First-principles data

tetragonal Cs2CdNiF6 (P4/mmm, No. 123)
functional: PBE+U
average volume per atom: 17.2 Å3/atom

monoclinic CoNiSi2 (P2_1, No. 4), +1% uniaxial strain along [001]
functional: DFT (LDA)
average volume per atom: 10.5 Å3/atom

triclinic ordered In0.25Al0.5Ga0.25As0.75Sb0.25 (P1, No. 1), P1 order with 54% unlike pairs
functional: PET-MAD-S 1.6 (machine-learned potential)
average volume per atom: 25.7 Å3/atom

monoclinic TiGe2O6 (C2, No. 5)
functional: MACE-MPA-0 (machine-learned potential)
average volume per atom: 16.3 Å3/atom

WC-type MoN (P-6m2, No. 187), +1.6% biaxial strain in the (0001) plane
functional: DFT (LDA)
average volume per atom: 10.0 Å3/atom
experiment: unstrained MoN (P63mc): volume = 10.01 Å³/atom (diffraction)

Ta5TiC6 (C2/m), -2.4% biaxial strain in the (001) plane
functional: DFT (PBEsol)
average volume per atom: 10.5 Å3/atom

trigonal FeCoNi (P3m1, No. 156), +3% uniaxial strain along [0001]
functional: MEAM (force field)
average volume per atom: 11.5 Å3/atom

tetragonal Ba2FeNbO6 (P4/mmm, No. 123), P4/mmm order with 67% unlike pairs
functional: PET-OMat-S (machine-learned potential)
average volume per atom: 14.0 Å3/atom

trigonal ScMn2Sb2 (P-3m1, No. 164)
functional: PET-OMat-S (machine-learned potential)
average volume per atom: 22.6 Å3/atom

15R-ZnS (R3m)
functional: DFT (r2SCAN)
average volume per atom: 19.6 Å3/atom
experiment: volume = 19.85 Å³/atom (15-layer polytype, diffraction)

orthorhombic Pb3SSe2 (Immm, No. 71)
functional: rev-vdW-DF2
average volume per atom: 29.5 Å3/atom

orthorhombic ordered W0.5Mo0.5Ge0.5Si1.5 (Amm2, No. 38), +1% biaxial strain in the (100) plane
functional: DFT (PBEsol)
average volume per atom: 13.9 Å3/atom